formula  symmetry  case  measured  theory  remark  cell volume per atom [Å³ per atom]
Ca2TeF2  P-3m1  -1.5% biaxial strain in the (11-20) plane  -  HSE06 hybrid DFT  -  20.8
rhombohedral Mo3Si4C7  R3m  at p = 10 GPa  -  SevenNet-l3i5 (machine-learned potential)  -  11.1
O  I4/mmm  -  -  DFT-LDA  -  9.7
triclinic C8H6I4  P-1  at p = 1.5 GPa  -  rVV10  -  15.2
rhombohedral indium gallium antimonide InGaSb2  R3m  -  -  r2SCAN meta-GGA  -  32.1
cubic thallium mercury fluoride TlHgF3  Pm-3m  -  -  HSE06 hybrid DFT  doubtful: two programs disagree under PBEsol  19.1
orthorhombic intermetallic Ti2TaIr  Ama2  -  -  PET-MAD-S 1.6 (machine-learned potential)  -  16.1
Ba2NiZn3Si2  P3m1  -  -  MACE-MPA-0 (machine-learned potential)  -  23.3
monoclinic PbCd2SeTe2  Cm  -  -  WC  -  36.0
tetragonal Y2Ga2Ge2N  I4/mmm  at p = 5 GPa  -  PET-OMat-S (machine-learned potential)  -  17.9
monoclinic In2Ga2SSe3  Pm  -  -  PET-OMAD-S+D3(BJ) (machine-learned potential)  -  24.3
hexagonal intermetallic Ti6FeGa2  P-62m  -  -  r2SCAN meta-GGA  -  15.8
triclinic Ge3AsO4F3  P1  -  -  DFT (PBEsol)  -  17.5
KLiPb2S3  Cm  -  -  HSE06 hybrid DFT  -  32.0
ZrSeTe  C2/m  -0.8% uniaxial strain along [010]  -  r²SCAN+D3(BJ)  -  28.3
Ta2W3  I4/mmm  -  -  mBEEF  -  16.0
tetragonal hafnium zirconium carbide HfZrC2  P4/mmm  -  -  TPSS  -  12.8
LiAlO2  P63/mmc  -  LiAlO2 (P41212): volume = 10.52 Å³/atom (diffraction)  MS-PBEl  -  9.9
orthorhombic intermetallic Fe3PtPd2Ni2  Amm2  under biaxial strain of +0.5% in the (010) plane  -  DFT (PBEsol)  -  12.7
triclinic ZnGa2SeTe3  P1  P1 configuration, 42% heteroatomic pairs  -  DFT (PBEsol)  -  28.1
trigonal hafnium zirconium tin arsenide HfZr3Sn2As2  P3m1  -  -  r2SCAN meta-GGA  -  22.3
Zr2Ru3NiSi2Ge  Amm2  -  -  HSEsol  -  14.6
monoclinic intermetallic Au7Cu2In2  C2/m  -  -  r2SCAN meta-GGA  -  18.4
orthorhombic cadmium zirconium oxide CdZrO3  Pnma  at p = 5 GPa  -  HSE06 hybrid DFT  -  12.3